Compound & Space group & Case & Method & Remark & Result & experiment \\
\hline
wurtzite ZnSe & P63mc & under +2% of biaxial strain in the (0001) plane & DFT-PBE & - & lattice constant a 4.131 angstrom; lattice parameter c 6.580 angstrom & unstrained ZnSe (hexagonal, P63mc): a = 3.996, c = 6.54 Å \\
half-Heusler IrMnSb & F-43m & neutral Sb interstitial, 24-atom cell & DFT-PBEsol & - & largest displacement of a host atom 2.505 angstrom & - \\
NiPS3 & C2/m & sheet, 1 layer & r²SCAN+rVV10 & not the ground state & electron affinity χ 4.8 eV & - \\
orthorhombic Be3CuO4 & Amm2, no. 38 & - & DFT-PBE & - & lattice constant a 2.753 angstrom; lattice parameter b 6.713 angstrom; lattice parameter c 7.325 angstrom & - \\
(110)-oriented cubic ZnTe surface & F-43m, no. 216 & 4.3 Å thick layer & DFT-PBE & - & electron affinity χ 3.0 eV & ZnTe (F-43m): electron affinity = 3.5 eV (approximate value) \\
(10-10)-oriented trigonal Al6As5P surface & P31m, no. 157 & 6.0 Å thick layer & r²SCAN+D3(BJ)-ATM & - & electron affinity χ 4.4 eV & - \\
SiS2 & - & (110) surface slab, thickness t ≈ 10 Å & DFT (LDA) & - & electron affinity χ 4.2 eV & - \\
hexagonal BN & P-6m2, no. 187 & ultrathin sheet, 1L & rev-vdW-DF2 & - & energy of cleavage 0.3 J/m2 & - \\
zinc-blende AlP & F-43m & - & DFT-PBEsol & - & V/N 20 Å^3/atom & - \\
(111)-oriented cubic Au3Li surface & Pm-3m, no. 221 & 9.2 Å thick layer & DFT-PBE & - & calculated energy band gap 0.0 eV & - \\
WSeTe & - & point defect V_W^{0} in a sheet, pure-element reservoirs, 36-atom supercell & DFT-PBEsol & - & energy of formation 4.4 eV & - \\
monoclinic ordered Hf0.5Zr0.5Se2 & C2/m, no. 12 & ultrathin sheet, 1L & DFT (LDA) & - & calculated direct band gap 0.317 eV & - \\
(001)-oriented α-cristobalite SiO2 surface & P41212, no. 92 & 7.1 Å thick layer & DFT (LDA) & doubtful: it includes the strain energy of another functional's geometry & surface energy σ 2.1 J/m2 & SiO2 (phase not stated): mean surface energy = 0.287 J/m² (surface free energy in vacuo) \\
AgAuAs2O6 & C2/c & - & PBE+D4 & - & conduction-band effective mass 0.86 m_0 & - \\
triclinic In6PAs5 & P1, no. 1 & point defect V_In^{0} (site 6 of 6), pure-element reservoirs, 24-atom supercell & DFT-PBEsol & - & energy of formation 3.4 eV & - \\
GeSn4SiN8 & Pm & - & DFT-PBEsol & - & Voigt–Reuss–Hill shear modulus 42.20 GPa; Hill Young's modulus EH 113.9 GPa; ω_max(Γ) of the simulation cell 904.7 cm^-1; Poisson's ratio (Voigt–Reuss–Hill average) 0.350; empirically predicted hardness HV 6.372 GPa; longitudinal sound speed in the polycrystalline material 5.748 km/s & - \\
(10-10)-oriented hexagonal Re2C surface & P63/mmc, no. 194 & 7.4 Å thick layer & DFT-PBEsol & doubtful: it includes the strain energy of another functional's geometry & surface energy σ 4.1 J/m2 & - \\
trigonal ordered Ge0.25Si0.75 & P3m1, no. 156 & point defect V_Ge^{0}, in-plane strain: -1.5% biaxial, plane: (0001), cell size: 36 atoms, μ_Si at the Si-rich limit & DFT-PBE & - & energy of formation 3.0 eV & - \\
monoclinic ZnWO4 & P2/c, no. 13 & - & B3LYP & - & calculated widest gap in the density of states around EF 4.593 eV; calculated energy of the lowest unoccupied state relative to the highest occupied state 4.593 eV & - \\
(11-20)-oriented trigonal TaVC surface & P3m1, no. 156 & 7.6 Å thick layer & PW91 & doubtful: it includes the strain energy of another functional's geometry & surface energy σ 3.3 J/m2 & - \\
(010)-oriented orthorhombic Zr2Ti2VN5 surface & Immm, no. 71 & 8.8 Å thick layer & PET-OMat-S (machine-learned potential) & not the ground state & surface energy σ 1.1 J/m2 & - \\
CaGa & Cmcm & (100) surface, 3.9 Å film & PW91 & doubtful: it includes the strain energy of another functional's geometry & surface energy σ 0.8 J/m2 & - \\
monoclinic ScCu3In2O6 & C2/m, no. 12 & - & DFT-PBE & - & calculated energy band gap 1.0 eV & - \\
(0001)-oriented ilmenite-type LiTaO3 surface & R-3, no. 148 & 4.8 Å thick layer & DFT-PBE & - & electron affinity χ 2.1 eV & - \\
(11-20)-oriented rhombohedral ordered Ga0.5Al0.5P surface & R3m, no. 160 & 7.8 Å thick layer & DFT-PBE & - & electron affinity χ 4.2 eV & - \\
hexagonal NaAgSn & P63/mmc, no. 194 & point defect In_Sn, substituted fraction x = 1/12 & DFT-PBE & - & substitutional energy 0.0 eV & - \\
B2 MgSc & Pm-3m & (110) surface, 10.1 Å film & DFT (LDA) & - & DOS at EF 1.680 states/eV per atom & - \\
hexagonal In2Bi & P63/mmc, no. 194 & point defect V_In^{0} (11-fold site), 36-atom supercell & r²SCAN+D4 & - & density of electronic states g(E) within roughly 0.4 eV on either side of the Fermi level 0.420 states/eV per atom & - \\
C & R-3m & sheet, 4 layers & LAK & - & workfunction 4.3 eV & C (graphene): work function = 4.5 eV (monolayer, neutral graphene) \\
(11-20)-oriented rhombohedral ordered Cs0.5Rb0.5I surface & R-3m, no. 166 & 8.1 Å thick layer & revPBE & doubtful: it includes the strain energy of another functional's geometry & surface energy σ 0.2 J/m2 & - \\
3C-SiC & - & - & DFT-PBEsol & - & V/N 10 Å^3/atom & volume = 10.35 Å³/atom (diffraction) \\
MgCd2Zn2Te5 & R3m & (11-20) surface, 4.5 Å film & DFT (LDA) & doubtful: it includes the strain energy of another functional's geometry & surface energy σ 0.4 J/m2 & - \\